crystal, symmetry, system, method, result, lab value
ordered AlSe₀.₅S₀.₅, P6̄m2, "neutral vacancy on the S sublattice (VS), (0001) biaxial strain ε = +1.5% (indexed on the ordered crystal's axes), 32 atoms per cell", HSEsol, computed largest Eg near the Fermi energy 1.087 eV; computed energy gap between occupied and unoccupied states 1.087 eV, -
quartz (SiO₂), P3₂21, -, HSE06@PBE, computed largest Eg near the Fermi energy 7.545 eV; computed energy gap between occupied and unoccupied states 7.545 eV, "band gap 8.9 eV (hexagonal, direct)"
ordered AlAs₀.₅Sb₀.₅, F4̄3m, -, DFT-PBEsol, computed largest Eg near the Fermi energy 0.451 eV; computed energy gap between occupied and unoccupied states 0.451 eV, -
perovskite MgKF₃, -, -, PBE0@PBE, computed largest Eg near the Fermi energy 10.39 eV; computed energy gap between occupied and unoccupied states 10.39 eV, -
ZrNCl, R-3m, -, DFT-r2SCAN, computed largest Eg near the Fermi energy 2.093 eV; computed energy gap between occupied and unoccupied states 2.093 eV, band gap 3.0 eV
LiO₄Br, -, "Se-on-Br substitution (SeBr) in a sheet, 1 in every 4 substituted", DFT-PBEsol, computed largest Eg near the Fermi energy 3.169 eV; computed energy gap between occupied and unoccupied states 0.171 eV, -
tetragonal WO₃, P4/nmm, "neutral H at an interstitial site (Hᵢ), 32-atom simulation cell", HSE06@PBE, computed largest Eg near the Fermi energy 1.699 eV; computed energy gap between occupied and unoccupied states 1.699 eV; total spin moment per cell 1 μB; maximum local spin moment 0.261 μB, undoped WO3 (P21/c): band gap 2.68 eV (bulk)
AlGaScN₃, P3m1, -, DFT-HSE06, computed largest Eg near the Fermi energy 2.542 eV; computed energy gap between occupied and unoccupied states 2.542 eV, -